DFT results

crystal & space group & case & method & remark & result & experimental value \\
\hline
Cu3Co3Fe2 & P4mm & ε_biax = +3.6% in the (001) plane & GGA-PBE & - & volume 12 Å³/atom & - \\
pre-perovskite PbTiO3 & I4/m & +2% biaxial strain in the (110) plane & GGA-PBEsol & - & conduction-band effective mass 0.99 m₀ & - \\
Ge2Sc2Te5 & P-3m1 & +1.5% [0001] uniaxial strain & rev-vdW-DF2 & - & strain energy 0.793 meV atom⁻¹; applied uniaxial stress (σ > 0 for tension) 0.617 GPa & - \\
Al6S7 & P2_1/m & - & DFT-LDA & doubtful: it includes the strain energy of another functional's geometry & formation energy from the elements -1.0 eV per atom & - \\
B2 AgSc & Pm-3m & - & GGA-PBEsol & - & D(E) averaged from about 0.2 eV below to about 0.2 eV above E_F 0.841 states/eV per atom; average v_F 4.430 10⁵ m/s; modulus of rigidity (Hill average) 30.72 GPa; polycrystalline Young's modulus (Hill) 82.94 GPa; C11 113.0 GPa; C12 81.88 GPa & - \\
MoWS2Se2 & R3m & under 3 GPa pressure & GW (G0W0 from PBEsol) & - & computed smallest valence-to-conduction band gap at the same k-point 2.045 eV & MoWS2Se2 (alloy, P63/mmc): optical gap = 1.74 eV (nanostructure, UV-Vis absorbance) \\
SnTiBa2O6 & Pmm2 & -0.8% [001] uniaxial strain & rigid-ion Morse (force field) & doubtful & strain energy 0.492 meV atom⁻¹; applied uniaxial stress (σ > 0 for tension) -1.475 GPa & - \\
BiAlNb & Cc & - & PET-OMat-S (machine-learned potential) & - & bulk modulus 86 GPa & - \\